Calculated properties

Calculations on YAl2N3 [P-3m1, No. 164] with PET-MAD-S 1.6 (machine-learned potential) yield a volume per atom of 10.3 Å³/atom.

Calculations on TiCd [P4/nmm, No. 129] (biaxial ε∥ = +2%, (001) plane) with vdW-DF-C09 yield a volume per atom of 18.5 Å³/atom. Measurements on unstrained TiCd (P4/nmm) find a volume of 18.88 Å³/atom (diffraction).

With DFT (PBEsol), we obtain for IrRu5 [P-6m2, No. 187] a volume per atom of 13.4 Å³/atom.

With SevenNet-l3i5 (machine-learned potential), we obtain for TaNbC2 [P-6m2] a volume per atom of 11.7 Å³/atom.

Calculations on InAl2PAs2 [P3m1] (-0.75% uniaxial strain along [1-100]) with DFT (PBEsol) yield a volume per atom of 23.6 Å³/atom.

With PET-OMat-S (machine-learned potential), we obtain for body-centered tetragonal indium metal a volume per atom of 27.5 Å³/atom. When In (I4/mmm) is measured, the volume is 25.49 Å³/atom (diffraction).

Calculations on ZrHfN2 [R-3m] with PET-OMAD-S (machine-learned potential) yield a volume per atom of 11.6 Å³/atom.

Calculations on cristobalite-type BPO4 [I-4] (at 8 GPa) with DFT (PBEsol) yield a volume per atom of 9.4 Å³/atom. Measurements on BPO4 (I-4) at ambient pressure find a volume of 10.38 Å³/atom (diffraction).

Calculations on rock-salt CaTe [Fm-3m] with AM05 yield a volume per atom of 31.6 Å³/atom. Experimentally, it has a volume of 31.93 Å³/atom (diffraction).

Calculations on rutile germanium(IV) oxide [P42/mnm, No. 136] (biaxial ε∥ = +1.5%, (100) plane) with optB86b-vdW yield a volume per atom of 9.7 Å³/atom. Measurements on unstrained GeO2 (P42/mnm) find a volume of 9.23 Å³/atom (diffraction).

With DFT (PBEsol), we obtain for rock-salt sodium iodide a volume per atom of 32.9 Å³/atom. In the lab, NaI (Fm-3m) shows a volume of 33.90 Å³/atom (diffraction).

Calculations on ZrPtGe [F-43m, No. 216] (biaxial ε∥ = +1%, (111) plane) with DFT (PBEsol) yield a volume per atom of 19.4 Å³/atom. Experimentally, unstrained ZrPtGe (Pnma) has a volume of 16.91 Å³/atom (295 K, diffraction).

With EAM (force field), we obtain for PtCu [Pmmn, No. 59] a volume per atom of 12.9 Å³/atom.

Calculations on rock-salt SrSe [Fm-3m] (at 4 GPa) with DFT (PBE) yield a volume per atom of 28.8 Å³/atom. As measured, SrSe (Fm-3m) at ambient pressure has a volume of 30.23 Å³/atom (diffraction).

With PET-OMAD-S (machine-learned potential), we obtain for AlB2P2As [I-4m2, No. 119] a volume per atom of 14.9 Å³/atom.

With DFT-LDA, we obtain for ScAlP2 [P3m1, No. 156] a volume per atom of 22.4 Å³/atom.

Calculations on ZnTe [F-43m] (-0.5% biaxial strain in the (111) plane) with bond-order (force field) yield a volume per atom of 27.2 Å³/atom. As measured, unstrained ZnTe (F-43m) has a volume of 28.08 Å³/atom (diffraction).

Calculations on copper thiogallate [R-3m, No. 166] with MACE-MPA-0 (machine-learned potential) yield a volume per atom of 19.6 Å³/atom. Measurements on CuGaS2 (I-42d) find a volume of 18.72 Å³/atom (diffraction).

Calculations on TiTa2Al [P4/mmm, No. 123] with r2SCAN meta-GGA yield a volume per atom of 16.9 Å³/atom.

Calculations on carborundum [P3m1, No. 156] (biaxial ε∥ = +1.5%, (0001) plane) with PET-OMat-S (machine-learned potential) yield a volume per atom of 11.2 Å³/atom. As measured, unstrained SiC (R3m) has a volume of 10.36 Å³/atom (diffraction).

With DFT-LDA, we obtain for YNi2P2 [I4/mmm, No. 139] a volume per atom of 13.3 Å³/atom.

With r2SCAN meta-GGA, we obtain for zinc-blende ZnSe [F-43m] a volume per atom of 22.7 Å³/atom. Experiment gives it a volume of 22.55 Å³/atom (diffraction).

With r2SCAN meta-GGA, we obtain for hexagonal molybdenum monophosphide (at 8 GPa) a volume per atom of 13.9 Å³/atom. In the lab, MoP (P-6m2) at ambient pressure shows a volume of 14.35 Å³/atom (diffraction).

With DFT (PBE), we obtain for 211 MAX phase Nb2AlC (at 2 GPa) a volume per atom of 14.5 Å³/atom.